crystal	space group	measured	theory	E_form [eV per atom]
antifluorite Na2S	Fm-3m	formation enthalpy -1.26 eV/atom (298 K)	vdW-DF-cx	-1.11
α-GeTe	R3m	formation enthalpy -33.5 kJ/mol	r2SCAN, corrected for spin-orbit coupling	-0.02
β-nickel sulphide	-	formation enthalpy -82 kJ/mol (millerite, 298.15 K)	LAK	-0.48
antifluorite K2Se	Fm-3m	formation enthalpy -395 kJ/mol (298 K)	DFT-HSE06	-1.20
Mg3(BO3)2	Pnnm	-	r2SCAN0	-2.93
GdAgGe	P-62m	-	vdW-DF2	-0.54
Eu2ZnGe2OS6	P-421m	-	BEEF-vdW	-1.27
Sr2SnSe5	P21212	-	HSEsol	-1.34
potassium metaborate	R-3c	formation enthalpy -994.96 kJ/mol (298 K)	PBE+D3	-2.35
tetragonal thallium monoselenide	-	formation enthalpy -61 kJ/mol (α, 298.15 K, electrochemical cell)	DFT-PBEsol	-0.25
orthorhombic YbFO	-	-	r2SCAN+rVV10, corrected for spin-orbit coupling	-2.67
FeB-type LaSi	Pnma	formation enthalpy -130 kJ/mol (298 K)	DFT-PBEsol	-0.77
trinickel boride	Pnma	formation enthalpy -88.9 kJ/mol, or -0.23 eV/atom (orthorhombic, 298 K)	r2SCAN+D4	-0.26
rutile-type cobaltous fluoride	-	formation enthalpy -159 kcal/mol, or -2.3 eV/atom (single crystal, 298 K)	r2SCAN0	-2.88
cubic Hf3N4	I-43d	-	vdW-DF3-opt2	-1.80
MnNi	P4/mmm	-	optB86b-vdW	-0.17
NaCaB5O6(OH)6·5H2O	P-1	-	HSEsol	-1.77
mercury(II) sulfate	Pmn21	formation enthalpy -1.222 eV/atom (298 K)	revTPSS	-0.98
bowieite (dirhodium trisulfide)	-	formation enthalpy -260 kJ/mol (298 K, thermochemical tables)	DFT-r2SCAN	-0.63
monoclinic copper difluoride	-	formation enthalpy -542.7 kJ/mol (298 K)	rev-vdW-DF2	-1.59
NaBaP3O9	P212121	-	HSEsol	-2.61
Y2C electride	R-3m	-	vdW-DF-cx	-0.37
orthorhombic lanthanum scandium oxide	-	-	rev-vdW-DF2	-3.74
gillespite (BaFeSi4O10)	-	-	B3LYP	-2.95